formula & symmetry & method & theoretical band gap E$_g$ [eV] & measured \\
\hline
Cs2CaCl4 & Pbam & DD-r2SCANH with spin-orbit coupling & 8.2 & - \\
LuTi5Al3 & P-6m2 & r²SCAN & 0.0 & - \\
SrCuScTe3 & Cmcm & HSE & 1.0 & - \\
FeGe2I6 & C2/m & HSE & 1.4 & - \\
KLiF$_2$ & Pna2$_1$, #33 & HSE & 8.7 & - \\
SrAgAs & P6$_3$/mmc, #194 & HSE06 with spin-orbit coupling & 0.3 & - \\
ScWO4 & P-1 & HSE & 2.0 & - \\
Ga2S3 & P21/c & HSE & 3.5 & Ga2S3 (monoclinic, Cc): band gap 3.05 eV (single crystal, 300 K, thermoreflectance) \\